First-principles data

Nb₂HfC₃ in P3̄m1, trigonal
functional: MACE-MPA-0 (machine-learned potential)
volume: 13.5 Å³ per atom

PtIrRuTi in Pmmm, orthorhombic
functional: TPSS
formation enthalpy: -0.64 eV atom⁻¹

KLaZr2O6 in Imm2
functional: r²SCAN
volume: 14.0 Å³ per atom

W₃MoO₁₂ in Pm, monoclinic
functional: PET-MAD-S 1.6 (machine-learned potential)
remark: without LO-TO splitting
ω_max(Γ): 1018 cm-1

CuTi2Sb3 in P-4m2
functional: WC
density of states within about 0.4 eV of the Fermi energy: 0.743 states/eV per atom

TaScMg₂O₆ in R3, rhombohedral
functional: r²SCAN
volume: 11.0 Å³ per atom

InAu₂Cu in P4/mmm, tetragonal
functional: r²SCAN
theoretical density: 13.94 g/cc
average nearest-neighbor distance: 2.847 Å
a: 4.228 Å
c: 3.813 Å
average nearest-neighbor distance at the 12-coordinate Cu site: 2.894 Å

Pb2SSe in I41/amd, at 2 GPa
functional: r²SCAN-L
computed lowest direct band-gap energy E_dir: 0.568 eV
expt.: PbS0.5Se0.5 (alloy, Fm-3m) at ambient pressure: band gap 0.33 eV (300 K)

Zn₄Be₂S₅Se in P3m1, trigonal
functional: MACE-MPA-0 (machine-learned potential)
softest optical mode frequency at q = 0 (negative if unstable): 42.24 cm-1

SrGeTeO₆ in P312, trigonal
functional: r²SCAN
remark: without LO-TO splitting
ω_max(Γ): 715 cm-1

TiBaAs₂ in P6₃/mmc, hexagonal
functional: HSE06
computed energy band gap: 0.00 eV

Pb₂VI₆ in C2/m, monoclinic
functional: r²SCAN+rVV10
average nearest-neighbor distance at the 6-coordinate Pb site: 3.212 Å

W₂ZnCaO₈ in I4̄, tetragonal
functional: PBEsol
remark: doubtful
hole conductivity effective mass (directional harmonic mean): 1.984 m₀

Ga₂B₆N₅P₃ in P3m1, trigonal
functional: PET-OMat-S (machine-learned potential)
elastic modulus C44: 84.44 GPa
Poisson's ratio (Voigt–Reuss–Hill average): 0.272
polycrystalline longitudinal sound velocity: 9.163 km s⁻¹
transverse sound velocity vt of the polycrystalline aggregate: 5.126 km s⁻¹
θD^el: 799.3 K

AlYSi in P4/nmm, tetragonal
functional: rSCAN
density of states within about 0.2 eV of the Fermi energy: 0.469 states/eV per atom

ZnMgAu₂As₂ in P4̄m2, tetragonal
functional: HSE12s
density of states within about 0.2 eV of the Fermi energy: 0.117 states/eV per atom

SnGeSi in P-3m1
functional: HSE06
remark: doubtful
computed energy band gap: 0.21 eV

InAl3As4 in Pm
functional: PET-OMAD-S (machine-learned potential)
Voigt–Reuss–Hill shear modulus: 32.30 GPa
Hill-averaged Young's modulus: 82.83 GPa
Poisson's ratio (Voigt–Reuss–Hill average): 0.282
empirically predicted hardness HV: 4.877 GPa
polycrystalline longitudinal sound velocity: 4.995 km s⁻¹
transverse sound velocity vt of the polycrystalline aggregate: 2.752 km s⁻¹

PdScP in F4̄3m, cubic
functional: MS2
electron band mass: 0.65 m₀

Pt₂KSe₃ in R3̄m, rhombohedral
functional: LDA
formation enthalpy: -0.62 eV atom⁻¹

Co₂Y₂Mg in Immm, orthorhombic, at p = 1.5 GPa
functional: PBEsol
volume: 18.6 Å³ per atom

GaCdAsS in R3m, rhombohedral, (0001)-plane biaxial strain: -1%
functional: PBEsol on HSE06 bands+SOC
remark: doubtful
orientation-averaged electron mobility at 300 K: 2195 cm2/V·s
average in-plane electron mobility at 300 K (strain plane): 2316 cm2/V·s
300 K electron mobility, perpendicular to the plane of strain: 1953 cm2/V·s
directionally averaged hole mobility at 300 K: 298.4 cm2/V·s
mean mobility of holes parallel to the strained plane at 300 K: 416.8 cm2/V·s
hole drift mobility perpendicular to the plane of strain (T = 300 K): 61.49 cm2/V·s

BeCN₂ in I4̄m2, tetragonal, (001)-plane biaxial strain: +3%
functional: PBEsol
volume: 9.9 Å³ per atom

Ga₇As₄Sb₃ in R3m, rhombohedral, at p = 4 GPa
functional: r²SCAN
remark: without LO-TO splitting
ω_max(Γ): 281 cm-1

Al₂Sc₂GeO₈ in C2/m, monoclinic
functional: AM05
remark: doubtful: it includes the strain energy of another functional's geometry
Al₄GeO₈–Sc₄GeO₈ mixing energy (C2/m endmembers as reference): 58.52 meV/atom

GaAlB2N4 in R3m
functional: mBEEF
volume: 8.3 Å³ per atom

Zn₂Ni₃Y in Cmmm, orthorhombic
functional: HISS
computed energy band gap: 0.00 eV

KCsO₂Cl in Cm, monoclinic
functional: SevenNet-0 (machine-learned potential)
formation enthalpy: -1.35 eV atom⁻¹

ZnAg₃V₂ in P4/mmm, tetragonal
functional: HSE06
remark: not the ground state; doubtful
density of states within about 0.2 eV of the Fermi energy: 0.667 states/eV per atom

Zn₂MgN₂ in P3̄m1, trigonal
functional: r²SCAN
volume: 10.9 Å³ per atom

W₃Mo in P4/mmm, tetragonal
functional: HSE06
volume: 15.7 Å³ per atom

InCu₃C in Pm3̄m, cubic, fixed Ni₃InC cell
functional: r²SCAN
remark: without LO-TO splitting
ω_max(Γ): 687 cm-1